Simulation summary

* GdH3O3 (space group P63/m), +1% biaxial strain in (0001), no Poisson relaxation: MACE-MPA-0 (machine-learned potential) energy difference ΔE with respect to the unstrained lattice 0.681 meV/atom, avg. in-plane stress (+ = tension) 1.195 GPa
* KCaCO3F (space group P-6m2): GLLB-SC (remark: doubtful) harmonic average of the effective mass of holes over crystal directions 1.952 m₀
* NaNbO3 (space group Pna21): LDA (remark: doubtful) length of lattice vector c 7.764 Å, avg. NN distance rNN 1.957 Å, shortest Nb–X distance (X in the first shell) 1.839 Å, largest Nb–ligand distance in the first coordination shell 2.128 Å
* GaAs (space group P63mc), using the GaP cell parameters: PBEsol (remark: without LO-TO splitting) highest optical phonon frequency at Γ 304 cm-1; vs expt.: GaAs (P63mc): highest zone-centre phonon 267 cm⁻¹ (nanostructure, Raman scattering at room temperature)
* zinc-blende GaN (space group F-43m), +3% isotropic strain within the (110) plane: r2SCAN crystal density 5.845 g/cc, avg. NN distance rNN 1.963 Å, shortest N–X distance (X in the first shell) 1.963 Å, largest N–ligand distance in the first coordination shell 1.993 Å, lattice strain Δd/d0 of the (110) planes -1.436 %; vs expt.: unstrained GaN (zincblende, F-43m): density 6.095 g/cm³
* Ta3VN4O4 (space group Cm), +3% uniaxial strain along [010]: HSE03 calculated Eg^dir 2.300 eV
* ordered MgCl1.5Br0.5 (space group P3m1): LDA formation energy from the elements -2.13 eV/atom
* TiNbSi2 (space group Pmm2): PBEsol formation energy from the elements -0.52 eV/atom
* CuNi4GaSe8 (space group F-43m), +0.75% isotropic strain within the (110) plane: r2SCAN electronic density of states near the Fermi level (within about 0.4 eV) 0.576 states/eV per atom
* orthorhombic RuTe2: PET-MAD-S 1.6 (machine-learned potential) (remark: without LO-TO splitting) highest optical phonon frequency at Γ 223 cm-1; vs expt.: RuTe2 (Pa-3): highest zone-centre phonon 247 cm⁻¹ (single crystal, 80 K, far-infrared reflectance peak)
* ScGaMgO4 (space group R3m), +1.5% isotropic strain within the (10-10) plane: PBE (remark: doubtful) harmonic average of the effective mass of holes over crystal directions 1.532 m₀
* ordered Ga0.5In0.5BN2 (space group P3m1): rev-vdW-DF2 formation energy from the elements 0.02 eV/atom
* Ge2Si (space group Pmn21), uniaxial strain ε = -3% along [001]: MACE-MPA-0 (machine-learned potential) energy difference ΔE with respect to the unstrained lattice 4.882 meV/atom, uniaxial tensile stress (negative in compression) -2.259 GPa
* LiBiO3 (space group R-3c): LDA calculated E_gap 0.55 eV; vs expt.: LiBiO3 (Pccn): optical gap 1.8 eV (diffuse reflectance)
* Ba3ZrTi2O9 (space group Pmm2), +1.12% [100]/[010] shear strain: PET-MAD-S 1.6 (machine-learned potential) energy difference ΔE with respect to the unstrained lattice -2.563 meV/atom, τ_shear 1.138 GPa
* Na3LiEu2Si8 (space group Ima2): PBE+U formation energy from the elements -0.16 eV/atom
* GeSiCSn (space group Pmn21), -1% uniaxial strain along [001]: PBEsol+D3(BJ) energy difference ΔE with respect to the unstrained lattice 0.677 meV/atom, uniaxial tensile stress (negative in compression) -1.157 GPa
* IrCo (space group R-3m), +1% biaxial strain in the (0001) plane: LAK calculated E_gap 0.00 eV
* ScCu2GaO4 (space group P-3m1): HSE06 calculated Eg^dir 3.403 eV
* ordered In0.5Al0.5N (space group Cm), uniaxial strain ε = -1.5% along [100]: RPBE harmonic average of the effective mass of holes over crystal directions 0.362 m₀, energy difference ΔE with respect to the unstrained lattice 1.994 meV/atom, uniaxial tensile stress (negative in compression) -3.064 GPa
* W2MoO9 (space group Cmmm), +1.6% biaxial strain in the (100) plane: PBE (remark: doubtful) energy difference ΔE with respect to the unstrained lattice 10.34 meV/atom
* Hf4Ti3C3N4 (space group I4mm): PBE electronic density of states near the Fermi level (within about 0.4 eV) 0.320 states/eV per atom
* GaAlO3 (space group R-3): GW (G0W0 from PBE) calculated E_gap 5.90 eV; vs expt.: GaAlO3 (alloy, R-3c): band gap 6.45 eV (film, XPS energy-loss onset)
* MgSnSi2O7 (space group C2): HSE06@PBE calculated Eg^dir 5.133 eV